## Sn4SSe3 (P4/mmm, #123)
PBEsol results
formation energy: -0.45 eV per atom

## Ba2F2ClI (P4mm, #99), -1% uniaxial strain along [110]
HSE06@PBE results
calculated smallest direct gap: 5.439 eV

## CaF2-type nickel disilicide, -4.5% uniaxial strain along [001], other dimensions held
r2SCAN results
calculated band gap: 0.00 eV

## plattnerite (lead dioxide)
PW91 results
remark: without LO-TO splitting
highest zone-center phonon: 570 cm⁻¹
experiment: highest zone-centre phonon 653 cm⁻¹ (Raman)

## rocksalt scandium monoselenide
PBEsol results
formation energy: -1.68 eV per atom

## GaAlN2 (P3m1), +3% biaxial strain in the (0001) plane
HSE06@PBE results
calculated smallest direct gap: 3.707 eV

## Mg3Hg3Se2Te4 (P3m1, #156), on the lattice of Cd3Hg3Se2Te4
PBEsol results
mean distance to the nearest neighbour: 2.736 Å
mean distance from the Mg site to its 4 nearest neighbours: 2.725 Å

## VNi3N (Pm-3m, #221)
revPBE results
remark: doubtful: it includes the strain energy of another functional's geometry
formation energy: 0.07 eV per atom

## monoclinic zirconia (P21/c, #14)
LDA results
electron effective mass: 1.39 electron masses

## MoSiC2 (P-4m2, #115)
PET-MAD-S 1.6 (machine-learned potential) results
lowest optical phonon at the zone centre (negative if imaginary): 215.6 cm⁻¹

## NbRuCoAl (P4mm), -2.4% biaxial strain in the (001) plane
PBE results
volume: 13.8 Å³ per atom

## zinc-blende CdTe (F-43m)
WC results
volume: 34.4 Å³ per atom
experiment: volume 34.01 Å³/atom (diffraction)